Formula; Space group; experiment; Method; Volume [Å³ per atom]
Eu2 H2 N1; P-3m1; -; r2SCAN meta-GGA; 14.9
In1 La1 Si1; Imma; -; r2SCAN meta-GGA; 25.3
Cu6 Ga4 S9; Cm; -; r2SCAN meta-GGA; 18.0
Lu2 O4 Sr1; Pnma; -; r2SCAN+rVV10; 13.8
Ba1 Lu1 S1 Sn1; Cmcm; -; r2SCAN meta-GGA; 28.9
Rh1 Th1; Pm-3m; -; r2SCAN+rVV10; 22.2
B24 U1 Zr1; R-3m; -; r2SCAN meta-GGA; 7.9
KNdTi2O6; P4/mmm; -; r2SCAN meta-GGA; 15.2
B2 Ba1 O4; Pbcn; B2 Ba1 O4 (R3c): volume = 13.87 Å³/atom (298 K, diffraction); r2SCAN meta-GGA; 14.1
Ca3 Na2 Pb3 Pd8; Pm-3m; -; r2SCAN+rVV10; 19.3
Ga2 Hg1 S2 Se2; C2; -; HSE06+D3; 23.2
Cs4CdZnO4; I222; -; r2SCAN meta-GGA; 23.3